DFT results

## Ru2TaTi (P4/mmm)
MS2 results
near-Fermi-level density of states (DOS, window half-width ≈ 0.2 eV): 0.681 states/eV per atom
Fermi velocity averaged over the Fermi surface: 3.415 10⁵ m/s

## ordered W0.75Mo0.25Se2 (Imm2), +1% (001) biaxial strain
PBE+D3(BJ) results
unit cell dimension a: 3.313 angstrom
unit-cell edge length b: 25.79 angstrom
unit-cell edge length c: 5.668 angstrom
crystal density: 8.771 g/cm³
avg. NN distance r_NN: 2.532 angstrom
minimum first-shell distance around Se: 2.528 angstrom

## 1T-hafnium disulphide (P-3m1)
PBE+D3(BJ) results
remark: without LO-TO splitting
top zone-centre optical mode: 331 1/cm
lab value: highest zone-centre phonon 336 cm⁻¹ (single crystal, Raman scattering)

## BiGaTe3, free-standing 2D crystal
HSE03 results
remark: doubtful
ionization potential (IP): 5.33 eV

## RbMoIn2F6 (Fm-3m)
DFT (r2SCAN) results
heat of formation: -2.29 eV/atom

## CrIr2O6 (P42/mnm)
PBE+U results
unit cell dimension a: 4.549 angstrom
unit-cell edge length c: 9.386 angstrom

## HgSe2Sn (R-3m)
revTPSS results
near-Fermi-level density of states (DOS, window half-width ≈ 0.2 eV): 0.382 states/eV per atom
Fermi velocity averaged over the Fermi surface: 6.171 10⁵ m/s

## Cs2Sn2Cl3Br3 (P4mm)
DFT-PBEsol results
average volume per atom: 36.3 Å³ per atom

## Ag3Au7Bi3Sn2 (P3m1)
optB88-vdW results
average volume per atom: 23.7 Å³ per atom

## Ba2Cl2Cu3O4 (I4/mmm)
DFT-PBEsol results
remark: doubtful: it includes the strain energy of another functional's geometry
heat of formation: -1.56 eV/atom

## A-type Y2O3 (P-3m1)
DFT-PBEsol results
crystal density: 5.660 g/cm³
avg. NN distance r_NN: 2.257 angstrom
unit cell dimension a: 3.637 angstrom
unit-cell edge length c: 5.783 angstrom
average distance from the Y site to its 7 nearest neighbors: 2.356 angstrom
lab value: Y2O3 (cubic, Ia-3): density 5.03 g/cm³ (theoretical density)

## K2Se5Sn2 (C2/c), under biaxial strain of +2% in the (010) plane, other dimensions fixed
PET-OMat-S (machine-learned potential) results
strain-induced change in total energy: 4.152 meV per atom
average in-plane stress (tensile positive): 0.992 GPa

## C2PbSi2Sn (P3m1)
rev-vdW-DF2 results
average volume per atom: 16.7 Å³ per atom

## HfN6Ta3Zr2 (Pmm2), +0.5% (010) biaxial strain
DFT-PBE results
average volume per atom: 11.4 Å³ per atom

## AlSn (P63/mmc)
DFT (r2SCAN) results
average volume per atom: 23.5 Å³ per atom

## ruthenium nitride (P-62m)
DFT-PBEsol results
crystal density: 9.132 g/cm³
avg. NN distance r_NN: 1.971 angstrom
unit cell dimension a: 5.192 angstrom
unit-cell edge length c: 2.689 angstrom
mean radius of the first coordination shell around the ruthenium site: 2.085 angstrom

## FeNi5 (P-3m1), +2.4% [0001] uniaxial strain
PET-OMat-S (machine-learned potential) results
average volume per atom: 11.1 Å³ per atom

## S2Se2SiSn, free-standing 2D crystal
DFT (r2SCAN) results
remark: doubtful
ionization potential (IP): 6.30 eV

## AlB2Ga3N6 (Amm2), P = 1 GPa
rev-vdW-DF2 results
largest Al–ligand distance in the first coordination shell: 1.790 angstrom
relative volume variation: -3.154 %

## CrTi3ZrN5 (I4mm), -2.4% biaxial strain in the (001) plane
PET-OMat-S (machine-learned potential) results
average volume per atom: 9.8 Å³ per atom

## CaO6Sn2Sr (P4/mmm), P = 6 GPa
AM05 results
average volume per atom: 13.0 Å³ per atom

## ordered W0.75Mo0.25S2 (P-6m2), -3% (0001) biaxial strain
GFN1-xTB (tight binding) results
computed bandgap energy: 1.25 eV
lab value: W0.75Mo0.25S2 (alloy, P63/mmc): band gap 2.27 eV (1 layer, 300 K, scanning tunnelling spectroscopy)

## cubic zinc telluride
GW (G₀W₀@PBE) results
computed minimum vertical band gap: 1.954 eV
lab value: band gap 2.26 eV

## FeCoAl2 (Fm-3m)
DFT (r2SCAN) results
Fermi velocity averaged over the Fermi surface: 3.961 10⁵ m/s